Benchmark for C16H11OCl (P1)

Volume
- calculated, rVV10: 9.903 Å³/atom
- calculated, r2SCAN+rVV10: 9.82 Å³/atom
- calculated, r2SCAN+D3(BJ)-ATM: 10.04 Å³/atom
- calculated, r2SCAN+D3(BJ): 9.911 Å³/atom
- calculated, PET-MAD-S 1.6+D3(BJ) (machine-learned potential): 10.11 Å³/atom
- calculated, PET-OMAD-S+D3(BJ) (machine-learned potential): 9.624 Å³/atom
- calculated, r2SCAN+rVV10+SOC: 9.817 Å³/atom
- calculated, HSE06+D3: 10.29 Å³/atom
- calculated, PET-OMat-S+D3(BJ) (machine-learned potential): 9.936 Å³/atom
- calculated, SevenNet-l3i5+D3(BJ) (machine-learned potential): 9.776 Å³/atom
- experiment: 10.22 Å³/atom (100 K, diffraction)